DFT results

According to r2SCAN+rVV10, YZrAsS5 (space group #4) has an average volume per atom of 20.4 Å³ per atom.

According to r2SCAN+rVV10, Au2SbSe3 (space group #57) has a calculated minimum direct energy gap of 0.75 eV.

According to r2SCAN, a Ti4VN4(0 0 1) slab (space group #87) has a surface energy of 1.66 J/m².

According to r2SCAN+rVV10, CuAlSn2P4 (space group I-42m) has an average volume per atom of 21.8 Å³ per atom.

According to r2SCAN+rVV10, ZrAs2O5 (space group #14) has an E_f of -2.17 eV atom⁻¹.

According to r2SCAN, Ca9Sn3O (space group #123) has an average volume per atom of 27.8 Å³ per atom.

According to r2SCAN, SrCO3 (strontium carbonate) (space group #190) has a bulk modulus K of 46 GPa. In the lab, SrCO3 (Pnma) shows a bulk modulus of 62 GPa (powder, high-pressure X-ray diffraction).

According to r2SCAN, Ti4ON4 (space group #63) has an E_f of -2.03 eV atom⁻¹.

At the r2SCAN level, ZnHfN (space group #1) shows a density ρ of 10.97 g/cc, a decomposition energy ΔE_d (compound minus competing phases) of 51 meV per atom, a crystal binding energy relative to isolated atoms of 5.44 eV atom⁻¹ and a N(E_F) of 0.15 per eV per atom.

According to r2SCAN, SrIn2RuO6 (space group #14) (remark: the magnetic order is undecided) has a maximum local magnetic moment of 1.13 Bohr magnetons, a saturation magnetisation μ_0M_s of 0.14 T, an abs(P(E_F)) of 99 % and an E(lowest non-FM order) − E(FM) of 0.0 meV per magnetic atom.

According to HSE06, ZnMn3Te4 (space group #121) has a calculated minimum direct energy gap of 2.79 eV.

According to PBEsol, ZrTi2Co (space group Cmcm) has a density ρ of 6.26 g/cc, a decomposition energy ΔE_d (compound minus competing phases) of 13 meV per atom and a N(E_F) of 1.24 per eV per atom.

At the PBEsol against the same structure relaxed again level, carbon dioxide-V (compare: structure) shows a PBEsol energy above the lower-energy polymorph reported for this attempt of 306 meV per atom.

At the r2SCAN level, Li8LuScTi4Te13 (space group #156) shows an average volume per atom of 24.9 Å³ per atom.

According to r2SCAN+rVV10, Bi2PdHfO6 (space group P1) has an E_f of -1.88 eV atom⁻¹.

At the r2SCAN level, NaInPo2 (space group #166) shows a bulk modulus K of 28 GPa.

At the r2SCAN+rVV10 level, the (10-11) surface of KScTe2 (space group R-3m) shows a surface energy of 0.50 J/m².

According to r2SCAN, K2LiMnH6 (space group #225) has a density ρ of 1.98 g/cc, a decomposition energy ΔE_d (compound minus competing phases) of 47 meV per atom, a crystal binding energy relative to isolated atoms of 2.30 eV atom⁻¹ and a N(E_F) of 0.13 per eV per atom.

According to r2SCAN, Co3B2 (space group #12) (remark: the magnetic order is undecided) has a maximum local magnetic moment of 1.37 Bohr magnetons, a saturation magnetisation μ_0M_s of 0.74 T, an abs(P(E_F)) of 50 % and an E(lowest non-FM order) − E(FM) of 2 meV per magnetic atom.

At the PBEsol level, PaIr3B2 (space group #191) shows a density ρ of 17.28 g/cc and a N(E_F) of 0.54 per eV per atom.

According to a test of r2SCAN+U's magnetic order (no splitting calculated), FeSbO4 (space group P-421m) has an average altermagnetic spin splitting (HSE06) of 0.000 eV.

According to r2SCAN, Zn3CoTaN4 (space group #1) has a calculated minimum direct energy gap of 0.83 eV.

At the r2SCAN+rVV10 level, Ag3Sn5Bi2 (space group P3m1) shows an average volume per atom of 29.5 Å³ per atom.

At the r2SCAN level, AcMnN2 (space group #64) shows a maximum local magnetic moment of 2.71 Bohr magnetons, a saturation magnetisation μ_0M_s of 0.00 T, an abs(P(E_F)) of 0.00 % and an E(lowest non-FM order) − E(FM) of -293 meV per magnetic atom.